Simulation summary

| crystal | space group | case | theory | remark | result | observed |
|---|---|---|---|---|---|---|
| monoclinic Sc4TiO4Se4 | C2/m | (100) slab, 13.1 Å thin film | r2SCAN | - | surface formation energy 0.91 J/m² | - |
| SrAg2 | C2/c | - | PET-OMAD-S (machine-learned potential) | - | volume 24.5 Å^3/atom | SrAg2 (Imma): volume = 25.57 Å³/atom (diffraction) |
| orthorhombic Na3NpO4 | Fmmm | - | r2SCAN | - | theoretical max. energy gap near EF 1.165 eV; theoretical E_LUMO − E_HOMO 0.000 eV | - |
| hexagonal Be2Hf | P6/mmm | - | r2SCAN | - | E_form -0.20 eV per atom | - |
| monoclinic EuMoO4Cl | C2/m | neutral europium vacancy, 28 atoms per supercell, pure elements as reference | r2SCAN | - | defect formation enthalpy ΔHf 12.36 eV | - |
| Mg4In3Ga2 | - | (110) film, about 8 Å thick (on the ordered crystal's own axes), with Hg for the outermost In | HSE06 | - | electron work function 3.87 eV | - |
| monoclinic Ga2AlAs2Sb | Pm | neutral antimony-on-arsenic antisite (site 3 of 4), 24 atoms per supercell, pure elements as reference | PET-OMat-S (machine-learned potential) | - | defect formation enthalpy ΔHf 0.49 eV | - |
| trigonal Cs3ClBr2 | P-3m1 | - | r2SCAN | doubtful | harmonic average of the effective mass of holes over crystal directions 2.345 m₀ | - |
| CaZnGe | P63/mmc | (11-20) surface, 8.5 Å film | PBEsol | - | ionization potential (IP) 3.56 eV | - |
| hexagonal CsMgBr3 | P6_3/mmc | neutral bromine self-interstitial, 30-atom supercell | GAM | - | net magnetic moment of the simulation cell (spin only) 1 Bohr magnetons; maximum local spin moment 0.303 Bohr magnetons | - |
| monoclinic Au6Ag2In | C2/m | (010) slab, 6.3 Å thin film | HSE06 | doubtful: it includes the strain energy of another functional's geometry | surface formation energy 0.89 J/m² | - |
| orthorhombic ordered In0.5Al0.5N | Pmm2 | - | GW (G₀W₀@PBEsol) | - | theoretical max. energy gap near EF 1.472 eV; theoretical E_LUMO − E_HOMO 1.472 eV | In0.5Al0.5N (alloy, wurtzite, P63mc): optical gap = 2.56 eV (film, sputtered on sapphire, degenerate n-type 10^20-10^21 cm-3, Burstein-Moss shifted) |
| rhombohedral ordered AlP0.2As0.2Sb0.6 | R3m | germanium-for-aluminum substitution (next to 3 P and 1 Sb), 1 in every 20 substituted | r2SCAN | - | lattice parameter a 4.216 Å; cell parameter along the c axis 51.37 Å; doped-site bond distance d_avg, averaged over the 4 nearest neighbours 2.622 Å; volumetric strain based on volume per atom 0.493 % | - |
| Y4OsBr4 | C2/c | Re substituting for Os, 1 in 4 | PET-OMat-S (machine-learned potential) | - | ΔE_sub 0.47 eV | - |
| trigonal Ta2Mo | P-3m1 | (11-20) slab, 9.1 Å thin film | r2SCAN+SOC | - | electron work function 4.71 eV | - |
| B2 CaPd | - | (110) slab, 14.7 Å thin film | LDA (VWN) | - | density of states N(E) averaged over approximately EF ± 0.2 eV 0.404 states/eV per atom | - |
| cubic ScTiIrNi | F-43m | (110) slab, 4.4 Å thin film | r2SCAN | - | nearest-neighbor distance averaged over all atoms 2.486 Å; slab thickness between the outermost nuclei 2.747 Å; shortest nearest-neighbor distance 2.446 Å | - |
| hexagonal MoPt3Pd3 | P6_3/m | (0001) slab, 4.5 Å thin film | PBEsol | - | surface formation energy 2.01 J/m² | - |
| tetragonal VAu | P4/nmm | neutral gold-on-vanadium antisite, 32-atom host supercell, V-rich regime | SevenNet-0 (machine-learned potential) | doubtful: it relaxed to a cell whose proportions differ from the given one's by over 8% | defect formation enthalpy ΔHf 1.39 eV | - |
| tetragonal ordered Hf1.5Zr0.5Rh | P4/mmm | (110) slab, 9.2 Å thin film | PBEsol | - | electron work function 3.94 eV | - |
| monoclinic SrSb2 | P2_1/m | (010) slab, 13.0 Å thin film | PBEsol | - | surface formation energy 0.57 J/m² | - |
| Mg2ZnO3 | P2/m | - | optPBE-vdW | - | G_Hill 98.33 GPa; Young's modulus (Voigt–Reuss–Hill average) 244.2 GPa; ν_VRH 0.241; polycrystalline longitudinal elastic wave velocity vl 7.944 km s⁻¹; transverse acoustic velocity vT in polycrystalline form 4.638 km s⁻¹; Debye temperature from elastic constants 715.4 K | - |
| Ir2Pd2CoNi3Si4 | Fmm2 | - | r2SCAN+rVV10 | - | density of states N(E) averaged over approximately EF ± 0.4 eV 0.484 states/eV per atom; excess enthalpy over a mechanical mixture of P4mm IrPdNi2Si2 and P4mm IrPdCo2Si2 2.172 meV per atom | - |
| rhombohedral Ti2Ir3Sn2 | R3m | (11-20) slab, 11.0 Å thin film | r2SCAN | - | electron work function 4.37 eV | - |